{"formula": "Sr₂AlO₃H", "sg": "I4mm, no. 107", "case": "under 3 GPa", "xc": "HSE", "calculated smallest direct gap [eV]": 6.019}
{"formula": "Ge₃SiO₈", "sg": "Immm, no. 71", "case": "at the lattice parameters of Sn₃SiO₈", "xc": "SCAN+rVV10", "calculated smallest direct gap [eV]": 0.351}
{"formula": "BiSBr (bismuth sulfide bromide)", "sg": "P3m1, no. 156", "xc": "DFT-LDA", "calculated smallest direct gap [eV]": 1.515, "experiment": "BiSBr (Pnma): smallest direct gap = 1.97 eV (nanostructure, diffuse reflectance)"}
{"formula": "Na₂AgI₃", "sg": "Immm, no. 71", "xc": "r2SCAN+D4", "calculated smallest direct gap [eV]": 3.178}
{"formula": "LaSe₂ (lanthanum diselenide)", "sg": "Immm, no. 71", "case": "+0.75% biaxial strain parallel to (010)", "xc": "r2SCAN0+SOC", "calculated smallest direct gap [eV]": 2.949, "energy relative to the unstrained cell [meV/atom]": 0.910, "mean in-plane stress, positive in tension [GPa]": 0.648}
{"formula": "Sn₂GeSiO₈", "sg": "Imm2, no. 44", "xc": "evGW0@r2SCAN", "calculated smallest direct gap [eV]": 4.124}
{"formula": "Mg₄Cu₄As₃P", "sg": "I4mm, no. 107", "xc": "HISS", "remark": "doubtful", "calculated smallest direct gap [eV]": 0.974}
{"formula": "AuNO₂F₆", "sg": "P2/m, no. 10", "case": "under 2 GPa", "xc": "HSE06+D3(BJ)", "calculated smallest direct gap [eV]": 4.341}
{"formula": "half-Heusler TiPtGe", "case": "uniaxially strained by +1% along [111]", "xc": "revPBE0", "calculated smallest direct gap [eV]": 3.217}
{"formula": "CsNaO", "sg": "P4/nmm, no. 129", "xc": "DD-RSH-CAM", "calculated smallest direct gap [eV]": 3.631}
{"formula": "trigonal selenium", "sg": "P3₁21, no. 152", "xc": "HSE06+D3", "calculated smallest direct gap [eV]": 2.384, "experiment": "smallest direct gap = 1.95 eV (at an unstated temperature)"}
{"formula": "Rb₃HCl₂", "sg": "P3̄m1, no. 164", "xc": "DFT-LDA", "calculated smallest direct gap [eV]": 3.425}
{"formula": "LiSrSb", "sg": "P6̄m2, no. 187", "xc": "GGA-PBEsol", "calculated smallest direct gap [eV]": 0.914}
{"formula": "Sr₄BaS₅", "sg": "I4/mmm, no. 139", "case": "at the lattice parameters of Sr₄PbS₅", "xc": "GGA-PBEsol", "calculated smallest direct gap [eV]": 2.041}
{"formula": "Al₂S₂IBr", "sg": "Cm, no. 8", "case": "+2.4% [010]/[100] shear strain", "xc": "HSE06+D3", "calculated smallest direct gap [eV]": 2.846, "energy relative to the unstrained cell [meV/atom]": 0.278, "shear stress [GPa]": 0.127}
{"formula": "B3 aluminium phosphide", "case": "+1% biaxial strain parallel to (110)", "xc": "OFR2", "calculated smallest direct gap [eV]": 3.228, "experiment": "unstrained AlP (cubic, F-43m): smallest direct gap = 3.6 eV (4.2 K, at Γ point)"}
{"formula": "K₂Ag₂ThS₄", "sg": "C2/m, no. 12", "case": "under uniaxial strain of +1.6% in the [100] direction, other dimensions fixed", "xc": "HSE", "calculated smallest direct gap [eV]": 2.430, "energy relative to the unstrained cell [meV/atom]": 1.543, "uniaxial stress, positive in tension [GPa]": 1.196}
{"formula": "Li₆AsO₅I", "sg": "F4̄3m, no. 216", "xc": "DD-r2SCANH", "calculated smallest direct gap [eV]": 7.150}
{"formula": "Pb₃SnS₄", "sg": "C2/m, no. 12", "xc": "HSE", "calculated smallest direct gap [eV]": 0.519}
{"formula": "InAlN₂", "sg": "P3m1, no. 156", "xc": "evGW0@r2SCAN", "calculated smallest direct gap [eV]": 2.157, "experiment": "Al0.5In0.5N (alloy, wurtzite, P63mc): optical gap = 2.56 eV (film, sputtered on sapphire, degenerate n-type 10^20-10^21 cm-3, Burstein-Moss shifted)"}
{"formula": "Rb2AuAgSe2", "sg": "C2/m", "xc": "DFT-LDA", "calculated smallest direct gap [eV]": 1.487}
{"formula": "MgZrN₂", "sg": "R3̄m, no. 166", "case": "under 15 GPa", "xc": "WC", "calculated smallest direct gap [eV]": 1.902}
{"formula": "Cd₂GeSe₄", "sg": "I4̄2m, no. 121", "xc": "CAM-B3LYP+SOC", "calculated smallest direct gap [eV]": 4.592}
{"formula": "FeRu₃Ga₁₂", "sg": "Amm2, no. 38", "case": "under biaxial strain of +3.6% in the (001) plane, other dimensions fixed", "xc": "HSE", "calculated smallest direct gap [eV]": 1.135, "energy relative to the unstrained cell [meV/atom]": 35.77, "mean in-plane stress, positive in tension [GPa]": 8.587}